Computed values

1. B5As2P3 (R3m): GFN1-xTB (tight binding) elastic modulus C44 120.4 GPa, Poisson's ratio from the Hill-averaged bulk and shear moduli 0.176, Vickers hardness (empirical model) 20.04 GPa, polycrystalline longitudinal sound velocity 9.219 km s⁻¹, polycrystalline transverse sound velocity 5.778 km s⁻¹, Debye temperature (elastic) 818.5 K
2. CeAg2Cd (Fm-3m): PBEsol+SOC N(E) within ~0.2 eV of EF 2.331 states/eV per atom, maximum spin magnetic moment on a single atom 0.532 Bohr magnetons, max. abs. orbital moment on a single atom 0.610 Bohr magnetons
3. KTlSr2Br6 (R3): PBEsol mean atomic volume 38 Å³/atom
4. Si7Ge9 (P3m1): GFN1-xTB (tight binding) mean atomic volume 23 Å³/atom
5. Sr4Li3AgAs4 (Imm2): r2SCAN mean atomic volume 24 Å³/atom
6. CuAl2 (Cmmm): WC N(E) within ~0.2 eV of EF 0.352 states/eV per atom
7. BeInAlSe2S2 (C2): mBEEF mean atomic volume 23 Å³/atom
8. TiSnPtSe6 (P312), 3 GPa: optB86b-vdW mean atomic volume 22 Å³/atom
9. ZrAuGa (P63mc): HSE06 lowest Γ-point phonon frequency excluding acoustic modes (imaginary reported as negative) 82.87 cm⁻¹
10. AsNbO4 (I41/a): LDA hole effective mass (harmonic mean over directions) 1.035 m0
11. Tl2SBr2Cl4 (I4/mmm): PBEsol E_form -0.6 eV/atom
12. purple plague (AuAl2) (Fm-3m), -1.5% isotropic strain within the (111) plane: r²SCAN-L mean atomic volume 18 Å³/atom; vs experimental value: unstrained AuAl2 (Fm-3m): volume = 18.00 Å³/atom (diffraction)
13. ilmenite-type ZnTiO3, +2.4% (0001) biaxial strain, out-of-plane dimension fixed: SG4 calculated electronic band gap 3.0 eV; vs experimental value: unstrained ZnTiO3 (R-3): band gap = 3.1 eV
14. Ca2AuB (R3m): LDA (remark: doubtful: it includes the strain energy of another functional's geometry) E_form -0.2 eV/atom
15. Hg2SbI2 (P-1): rVV10 hole effective mass (harmonic mean over directions) 0.500 m0, GH 6.97 GPa, Hill-averaged Young's modulus 18.53 GPa, Poisson's ratio from the Hill-averaged bulk and shear moduli 0.330
16. In4PNSb2 (Amm2): PBEsol N(E) within ~0.2 eV of EF 0.344 states/eV per atom
17. GaAl4Sb5 (Imm2): r²SCAN+D4 calculated minimum direct energy gap 1.563 eV; vs experimental value: Al0.8Ga0.2Sb (alloy, F-43m): band gap = 1.49 eV (300 K, cast ingot, p-type 8.6e17 to 2.8e18 cm-3, optical)
18. In2GaTe3 (P-3m1), +2% (0001) biaxial strain, out-of-plane dimension fixed: r2SCAN ρph(300 K) in the ab plane 56.35 micro-ohm cm, 300 K lattice-scattering resistivity along c 52.42 micro-ohm cm, electron-phonon mass enhancement parameter λ 0.905, electron MFP at 300 K 3.505 nm
19. La2In3AgS8 (Imm2): HSE06 hole effective mass (harmonic mean over directions) 1.144 m0, ΔE_mix vs. F-43m La5AgS8 and F-43m In5AgS8 66.15 meV/atom
20. Sc3Au2Cu (P4/mmm): LDA N(E) within ~0.2 eV of EF 0.779 states/eV per atom
21. GaAl3As3Sb (Cm): LDA (remark: doubtful: it includes the strain energy of another functional's geometry) E_form -0.3 eV/atom
22. hexagonal OsB2: r2SCAN ρ0 × λ (∥ c) 10.86 10⁻¹⁶ Ω m²
23. CaYPt2 (P4/mmm): r2SCAN mean atomic volume 21 Å³/atom
24. HfPdNiAl (P63mc): SOGGA calculated electronic band gap 0.0 eV